DFT results

Formula; Space group; Case; Method; Remark; Result; experimental value
NaCeS2; R-3m; -; HSE06; -; highest spin moment of any atom 0.982 μ_B; -
2H-VTe2; P63/mmc; -; HSE06+D3(BJ); -; highest spin moment of any atom 1.327 μ_B; -
InGeCrF6; P3; lattice fixed to that of InSnCrF6; DD-r2SCANH; -; highest spin moment of any atom 2.906 μ_B; -
CaFeOS; P21; -; PBEsol+U; -; highest spin moment of any atom 3.679 μ_B; -
Ba2RuAlO6; Fm-3m; -; rSCAN; not the ground state; highest spin moment of any atom 1.905 μ_B; -
CdI2-type VI2; -; -; GAM; -; highest spin moment of any atom 2.803 μ_B; -
Pb4ZnCuO6; C2/m; -; HSE06; -; highest spin moment of any atom 0.628 μ_B; -
CsCl-type CoSi; Pm-3m; -; HSE06; -; highest spin moment of any atom 1.021 μ_B; -
ZnIrF6; R-3; -; HSE06; -; highest spin moment of any atom 0.631 μ_B; -
MoVS2Se2; P3m1; pressure: 2 GPa; HSE06+D3(BJ); -; highest spin moment of any atom 1.044 μ_B; -
LiFeCl4; I-4; -; LAK; -; highest spin moment of any atom 3.965 μ_B; -
KDyTe2; R-3m; -; HSE06; -; highest spin moment of any atom 4.801 μ_B; -
Fr2MnI2Cl4; I4/mmm; +1% biaxial strain in the (001) plane; TASK; -; highest spin moment of any atom 3.842 μ_B; -
GeCu2O4; Fddd; -; AM05+U; -; highest spin moment of any atom 0.653 μ_B; GeCu2O4 (I41/amd): ordered moment = 0.89 μB (for Cu, roughly, at 2 K, by neutron diffraction, on a powder)
FeNbO4; Pnc2; on the lattice of ScNbO4; BLYP+U; -; highest spin moment of any atom 4.249 μ_B; -
ilmenite NiTiO3; R-3; -; PBEsol+SOC; not the ground state; "highest spin moment of any atom 1.512 μ_B; largest orbital moment magnitude on any atom 0.148 μ_B"; ordered moment = 2.3 μB (for Ni, neutron diffraction)
CaMgVI6; P312; (0001)-plane biaxial strain: -1%; LDA; -; highest spin moment of any atom 2.473 μ_B; -
cubic MnZrF6; -; +1% biaxial strain in (001), no Poisson relaxation; PBEsol; -; "highest spin moment of any atom 4.365 μ_B; E(ε) − E(0) 2.029 meV per atom; average in-plane stress (σxx + σyy)/2 (tensile > 0) 1.813 GPa"; -
MoCdInF6; P312; -; LAK; -; highest spin moment of any atom 2.612 μ_B; -
CuV2O6; P-1; uniaxial strain ∥ [001]: +0.5%; r2SCAN+rVV10; -; highest spin moment of any atom 0.677 μ_B; CuV2O6 (P-1): ordered moment = 0.72 μB (for Cu, assuming one of two possible magnetic structures, extrapolated to 0 K, by neutron diffraction, on a powder)
CaMn2O5; Pmmn; -; PBEsol; -; highest spin moment of any atom 2.216 μ_B; -
Cu2MnSiSe4; I-42m; +1.6% biaxial strain in the (001) plane; HSE06; -; "highest spin moment of any atom 4.585 μ_B; E(ε) − E(0) 2.747 meV per atom; average in-plane stress (σxx + σyy)/2 (tensile > 0) 1.214 GPa"; -
MnO; Cmc21; (001)-plane biaxial strain: -2%; r2SCAN+rVV10; -; "highest spin moment of any atom 4.022 μ_B; E(ε) − E(0) 3.904 meV per atom; average in-plane stress (σxx + σyy)/2 (tensile > 0) -2.477 GPa"; unstrained MnO (rock-salt, Fm-3m): ordered moment = 4.7 μB (for Mn)
Ba2HoSbO6; Fm-3m; (001)-plane biaxial strain: -1.5%; PBEsol; not the ground state; "highest spin moment of any atom 3.854 μ_B; average in-plane stress (σxx + σyy)/2 (tensile > 0) -5.538 GPa"; -